Simulation summary

When AlO6TaTi (No. 3) is calculated with r²SCAN, the heat of formation is -3.2 eV/atom. When AgCa (No. 194) is calculated with r²SCAN, the heat of formation is -0.2 eV/atom. When AgCa (Cmcm) is measured, the formation enthalpy is -0.29 eV per atom (by solution calorimetry). When EuP2Zn2 (No. 164) is calculated with r2SCAN+rVV10, the heat of formation is -0.9 eV/atom. We ran r²SCAN on Ru2Sb2Sr (No. 139) and found that its heat of formation is -0.5 eV/atom. We ran PBE on GeLiNi (No. 129) (NM calculation) and found that its heat of formation is -0.3 eV/atom. We ran HSE06 on PPtSc (No. 62) and found that its heat of formation is -1.4 eV/atom. We ran r²SCAN on YRe4B4 (P42/n) and found that its heat of formation is -0.4 eV/atom. When Cr3LiNiS6 (No. 146) is calculated with r²SCAN, the heat of formation is -1.0 eV/atom. We ran HSE06 on AuKO (No. 74) and found that its heat of formation is -0.8 eV/atom. We ran r²SCAN on B2BeO4 (No. 9) (NM calculation) and found that its heat of formation is -2.6 eV/atom. We ran HSE06 on K2PdTe2 (Immm) and found that its heat of formation is -1.0 eV/atom. When ScCr2O3Cl3 (Pmmn) is calculated with r2SCAN+rVV10, the heat of formation is -2.5 eV/atom. We ran r²SCAN on MgZr2Nb5 (P4/mmm) and found that its heat of formation is 0.0 eV/atom. We ran r²SCAN on Cs2NiO3 (No. 15) and found that its heat of formation is -1.2 eV/atom. When AgF3H (No. 62) is calculated with r²SCAN, the heat of formation is -1.4 eV/atom. When CeIn3Pd4 (No. 123) is calculated with PBE, the heat of formation is -0.5 eV/atom. When α-BiB3O6 (C2) is calculated with PBE, the heat of formation is -2.1 eV/atom. When Cs2PtTe2 (No. 71) is calculated with r2SCAN+rVV10, the heat of formation is -1.0 eV/atom. When AsFeNiO5 (No. 2) is calculated with HSE06, the heat of formation is -1.5 eV/atom. When orthorhombic barium hydride is calculated with r2SCAN+rVV10, the heat of formation is -0.7 eV/atom. Experiment gives BaH2 (Pnma) a formation enthalpy of -40.9 kcal/mol, or -0.591 eV/atom (298 K). We ran r²SCAN on LaO6SrTaV (No. 7) and found that its heat of formation is -3.3 eV/atom. We ran r2SCAN+rVV10 on AgAuP2Sr2 (No. 51) and found that its heat of formation is -1.0 eV/atom. When BaCo2KO4 (No. 4) is calculated with r2SCAN+U, the heat of formation is -1.7 eV/atom. When FeLiO4Sn (No. 36) is calculated with r2SCAN+U, the heat of formation is -1.9 eV/atom.